## Ga3AlP4 [Amm2], +2% biaxial strain in the (001) plane, other dimensions held
PBE0@PBE results
calculated direct band gap: 2.845 eV

## WSSe [P3m1]
GFN1-xTB (tight binding) results
calculated bandgap energy: 0.71 eV
experiment: WSSe (P3m1): optical gap 1.84 eV (film, 1 layer, photoluminescence band centre)